YB4 (P4/mbm) by mBEEF → DOS within ~0.4 eV of E_F 0.110 states/eV per atom
trigonal HgZn3STe3 (P3m1, no. 156), (11-20)-oriented surface, film 10.6 angstroms in thickness by LDA → ionisation energy 5.3 eV
orthorhombic Ba2Cu3O5 (Cmmm, no. 65), (100)-oriented surface, film 5.9 angstroms in thickness by PBEsol → DOS within ~0.2 eV of E_F 0.367 states/eV per atom
monoclinic In2GaAlTe4 (C2, no. 5), (100)-oriented surface, film 10.5 angstroms in thickness by PBEsol (remark: doubtful: the cells may differ in a second way, such as a distortion that only some of them made, so their differences needn't come from the stated change) → E_surf 0.3 J m⁻²
hexagonal Mg2RhSi (P6_3/mmc, no. 194), (10-10)-oriented surface, film 7.2 angstroms in thickness by LDA → computed band-gap energy 0.0 eV
tetragonal CdSn2Se3 (I4/mmm, no. 139) by HSE06 → DOS within ~0.4 eV of E_F 0.064 states/eV per atom
monoclinic Cs4Ac3YTe8 (C2/m, no. 12) by r2SCAN → ΔH_f -1.8 eV/atom
monoclinic In3AlN4 (Pm, no. 6), titanium atom occupying an aluminum lattice site (site 1 of 2), 1 of 4 replaced by r2SCAN → cell parameter a 5.581 angstrom, cell parameter along the b axis 3.437 angstrom, cell parameter along the c axis 11.99 angstrom, doped-site bond distance d_avg, averaged over the 4 nearest neighbours 1.971 angstrom, ΔV_atom/V_atom 1.505 %
monoclinic Sr5AgO6 (C2/m, no. 12), (010)-oriented surface, film 10.5 angstroms in thickness by r2SCAN+D4 → DOS within ~0.2 eV of E_F 0.395 states/eV per atom
rhombohedral In3GaAs4 (R3m, no. 160), neutral interstitial hydrogen, 48-atom cell, chemical potentials of the pure elements by SevenNet-l3i5 (machine-learned potential) → formation enthalpy 0.6 eV
monoclinic CuGaS2 (C2/m, no. 12) by PBEsol → atomic volume 19 Å³ per atom [observed: CuGaS2 (I-42d): volume 18.75 Å³/atom (diffraction)]
cubic CoMn (Pm-3m, no. 221) by PBEsol → net magnetization 2.0 μB/atom